Simulation summary

## 51R-SiC (space group R3m), +4.5% biaxial strain in the (0001) plane, other dimensions held
DFT (PBE) results
calculated lowest direct bandgap: 2.965 eV
observed: unstrained SiC (3C, F-43m): smallest direct gap 6.0 eV (298 K)

## SnSb2Se2Te2, 2D sheet, uniaxial strain ε_xx = +3.2%, x ∥ shortest lattice vector
DFT (PBE) results
remark: doubtful: the gap is so narrow that the bands may be crossed or inverted
calculated lowest direct bandgap: 0.350 eV

## tetragonal BiOBr (space group P4/nmm), under biaxial strain of +0.8% in the (001) plane
DFT-LDA results
calculated lowest direct bandgap: 2.122 eV
observed: unstrained BiOBr (P4/nmm): smallest direct gap 3.0 eV (293 K, optical absorption)

## ordered BaZr0.5Ti0.5O3 (space group P4/mmm), under biaxial strain of +0.5% in the (100) plane
DFT (PBEsol) results
calculated lowest direct bandgap: 1.973 eV

## MgSn5O6 (space group P4mm)
HSE06@PBE results
calculated lowest direct bandgap: 2.112 eV

## WMoS2Se2, sheet
hybrid DFT (HSE06) results
calculated lowest direct bandgap: 2.063 eV

## Mg3P2 (space group P-3m1), +1% equibiaxial strain in (0001), other strain components zero
DFT (PBE) results
remark: doubtful: the cell isn't fully relaxed
calculated lowest direct bandgap: 1.278 eV
observed: unstrained Mg3P2 (Ia-3): band gap 1.6 eV (approximate value)

## ordered ZrSi0.5Ge0.5O4 (space group Pmmm), under biaxial strain of -1.5% in the (010) plane
HSE06@PBE results
calculated lowest direct bandgap: 3.523 eV

## ordered La2Hf0.5Ti1.5O7 (space group R-3m), under biaxial strain of -3.6% in the (0001) plane
r²SCAN0 results
calculated lowest direct bandgap: 5.621 eV

## ZnTe (space group F-43m), -0.5% biaxial strain in the (001) plane
HSE06@PBE results
calculated lowest direct bandgap: 1.920 eV
observed: unstrained ZnTe (zinc blende, F-43m): band gap 2.25 eV

## HAlO2 (space group Pmn21)
B3LYP results
calculated lowest direct bandgap: 8.458 eV

## tetragonal HfO2, P = 12 GPa
HSE06@PBE results
calculated lowest direct bandgap: 6.615 eV
observed: HfO2 (monoclinic, P21/c) at ambient pressure: smallest direct gap 5.61 eV (powder, 300 K, diffuse reflectance)

## ordered In0.75Al0.25P0.5As0.5 (space group Cm), under biaxial strain of +4.5% in the (100) plane
HSE06@PBE results
remark: doubtful: the step to a band edge, which was taken from another method's bands, may not hold here
calculated lowest direct bandgap: 0.596 eV

## alpha-Mg2SiO4, +1.5% uniaxial deformation along [100], cell otherwise fixed
HSE06@PBE results
calculated lowest direct bandgap: 6.645 eV
observed: unstrained Mg2SiO4 (forsterite, Pnma): band gap 7.8 eV

## Ge3Cl8 (space group P21/c), uniaxial strain ∥ [010]: -0.8%
HSE06@PBE results
calculated lowest direct bandgap: 2.480 eV

## rock salt SrSe, P = 4 GPa
SCAN results
calculated lowest direct bandgap: 3.081 eV
observed: SrSe (NaCl structure, Fm-3m) at ambient pressure: smallest direct gap 4.47 eV (2 K, at X)

## BaSrHf2O6 (space group P4/mmm), +2% uniaxial strain along [110], other dimensions held
GLLB-SC results
calculated lowest direct bandgap: 6.751 eV

## AlIn2N3 (space group Cc)
hybrid DFT (HSE06) results
calculated lowest direct bandgap: 1.790 eV

## ScCu3Se3 (space group R-3), +1.5% biaxial strain in the (0001) plane
r²SCAN+rVV10 results
calculated lowest direct bandgap: 1.219 eV

## Sr3SiSe (space group P3m1)
DFT (r2SCAN) results
calculated lowest direct bandgap: 0.879 eV

## In2GaP3 (space group P3m1)
RPBE results
calculated lowest direct bandgap: 0.426 eV

## PbHg2Zn2O5 (space group C2/m)
AM05 results
calculated lowest direct bandgap: 1.389 eV

## ordered Mg0.5Zn0.5Cl2 (space group C2/m)
PBE+D3(BJ) results
calculated lowest direct bandgap: 4.538 eV

## tetragonal PbTiO3 (space group P4mm), -1% biaxial strain in the (110) plane
PBE0 results
calculated lowest direct bandgap: 4.593 eV

## α-cristobalite GeO2 (space group P41212), -2.4% biaxial strain in the (001) plane
hybrid DFT (HSE06) results
calculated lowest direct bandgap: 4.979 eV
observed: unstrained GeO2 (rutile, P42/mnm): band gap 4.6 eV

## ordered Ga1.5Al0.5O3 (space group Cm), P = 2.5 GPa
GLLB-SC results
calculated lowest direct bandgap: 4.937 eV
observed: Ga1.5Al0.5O3 (alloy, monoclinic beta, C2/m): band gap 5.15 eV (film, XPS energy loss onset)

## MgGeN2 (space group R-3m), on the lattice of MgSnN2
PBE0@PBE results
calculated lowest direct bandgap: 2.567 eV
observed: MgGeN2 (Pna21): band gap 4.28 eV (film, optical transmittance)

## Bi2SiWO8 (space group Pm)
PBE0@PBE results
calculated lowest direct bandgap: 4.133 eV

## CsH2PO4 (space group P21), under biaxial strain of -2.4% in the (001) plane
hybrid DFT (HSE06) results
calculated lowest direct bandgap: 7.343 eV

## Mg4SiGe (space group R-3m), +0.8% biaxial strain in the (0001) plane
DFT (PBE) results
remark: doubtful: the gap is so narrow that the bands may be crossed or inverted
calculated lowest direct bandgap: 0.846 eV

## ordered WS1.25Se0.75 (space group Cm), Cm configuration, 40% heteroatomic pairs
HSE06@PBE results
calculated lowest direct bandgap: 1.871 eV

## ZrGeO4 (space group P4/nbm)
hybrid DFT (HSE06) results
calculated lowest direct bandgap: 5.424 eV